DFT results

B3Al2As4Sb [R3m] / DFT (PBEsol) / calculated minimum direct band gap 0.220 eV
BaLa₂ZnS₅ [I4/mcm] / B3LYP / calculated minimum direct band gap 2.833 eV
BeZnTe₂ [Pmc2₁] / PBE0 / calculated minimum direct band gap 3.421 eV
InGaSeTe [P3m1], biaxial ε_∥ = -0.5%, (0001) plane / DD-r2SCANH+SOC / calculated minimum direct band gap 1.000 eV
In₃Al₂P₄As [R3m], constrained to the Ga₃Al₂P₄As lattice / sX-LDA / calculated minimum direct band gap 2.092 eV
zinc-blende GaAs [F-43m] / r2SCANh / calculated minimum direct band gap 1.495 eV [measured: band gap 1.42 eV (zincblende, 298 K)]
CuGaCl₄ [I4̄], biaxial ε_∥ = +1%, (001) plane / DFT (PBEsol) / calculated minimum direct band gap 2.074 eV
TaMnCoAl [F4̄3m], under 3 GPa / r2SCAN meta-GGA / calculated minimum direct band gap 0.537 eV
SrPb₂S₃ [P3̄m1] / r2SCAN meta-GGA / calculated minimum direct band gap 1.525 eV
AgBiW2O8 [I-4] / DD-r2SCANH+SOC / calculated minimum direct band gap 3.886 eV
CsCa2InCl6 [R3] / HSE06 hybrid DFT / calculated minimum direct band gap 5.002 eV
ordered Ge₀.₂₅Si₀.₇₅ [R3m], biaxial ε_∥ = -1.6%, (0001) plane / HSE06 hybrid DFT / calculated minimum direct band gap 2.098 eV
SiBr3 [R-3], at 3 GPa / PBEsol+D3 / calculated minimum direct band gap 4.021 eV
RbBaP [P6₃/mmc] / HSEsol / calculated minimum direct band gap 1.457 eV / harmonic mean of the directional hole effective masses 0.243 m_e
wurtzite cadmium selenide [P6₃mc], under 6 GPa / HSE06@PBE / calculated minimum direct band gap 1.627 eV [measured: CdSe (α, P63mc) at ambient pressure: band gap 1.74 eV (298 K)]
silica [C2] / HSE06 hybrid DFT / calculated minimum direct band gap 7.592 eV [measured: SiO2 (P42/mnm): optical gap 8.75 eV (single crystal, 290 K, optical absorption threshold)]
NaAlS₂ [P4̄m2] / DFT-LDA / calculated minimum direct band gap 2.615 eV
ScBiO₄ [Cmmm] / DSH / calculated minimum direct band gap 2.602 eV
Sn₂HfSiO₈ [Cmmm] / rMS-RPBEl / calculated minimum direct band gap 2.663 eV
ordered CdSe₀.₆Te₀.₄ [Imm2], biaxially strained by +1.6% in the (010) plane, cell otherwise fixed / AM05 / calculated minimum direct band gap 0.377 eV [measured: CdSe0.6Te0.4 (hexagonal, P63mc): band gap 1.55 eV (film, optical absorption)]
B-tantala, biaxially strained by -1.5% in the (001) plane, cell otherwise fixed / HSE06 hybrid DFT / calculated minimum direct band gap 5.089 eV [measured: unstrained Ta2O5 (Amm2): band gap 4.0 eV (powder, diffuse reflectance)]
Cd₂SnSiP₄ [I4̄], biaxial ε_∥ = +1.2%, (110) plane / r2SCAN meta-GGA / calculated minimum direct band gap 1.479 eV
zinc blende ZnS [F4̄3m], biaxial ε_∥ = -1%, (110) plane / GW (G0W0 from HSE06) / calculated minimum direct band gap 3.906 eV [measured: unstrained ZnS (zincblende, F-43m): band gap 3.54 eV (300 K, direct)]
Cd2SnSiAs4 [I-4] / DFT-LDA (remark: doubtful: the gap is so narrow that the bands may be crossed or inverted) / calculated minimum direct band gap 0.130 eV
CaMgPH [R3̄m] / DFT (PBEsol) / calculated minimum direct band gap 2.204 eV
Cs₂LiAlCl₆ [Fm3̄m], under 1 GPa / TPSS / calculated minimum direct band gap 4.287 eV
Li₂BiSbSe₄ [P2/m] / r2SCAN meta-GGA / calculated minimum direct band gap 1.101 eV
LaYO3 [P-3m1], at 2.5 GPa / evGW@r2SCAN / calculated minimum direct band gap 6.195 eV
GeSi2N4 [Fd-3m] / WC / calculated minimum direct band gap 3.286 eV
zinc hexafluorotitanate [Fm3̄m], biaxial ε_∥ = -3%, (001) plane / r2SCAN meta-GGA / calculated minimum direct band gap 4.439 eV
MgCd₂S₃ [Immm] / DD-r2SCANH / calculated minimum direct band gap 1.964 eV
Cs2SnH6 [Fm-3m] / DD-r2SCANH / calculated minimum direct band gap 4.489 eV